Simulation summary

Calculations on the (010) Ba1 S1 Se1 surface in Cc, No. 9 (film 9.9 angstroms in thickness) with PBE+D3 yield a calculated minimum direct band gap of 1.250 eV. In the lab, bulk InN (P63mc) shows a band gap of 0.7 eV (photoluminescence). With HSE06, we obtain for the (11-20) wurtzite InN surface in P6<sub>3</sub>mc, No. 186 (film 10.6 angstroms in thickness) a calculated minimum direct band gap of 1.206 eV. With HSE03, we obtain for a 2D form of Mg1 O6 Sn5 in Cm, No. 8 (thickness of 2 layers) a calculated minimum direct band gap of 2.041 eV. With PBEsol+D3(BJ), we obtain for Sb2 Se2 Sn1 Te2 in R3m, No. 160 (remark: doubtful: the gap is so narrow that the bands may be crossed or inverted) a calculated minimum direct band gap of 0.091 eV.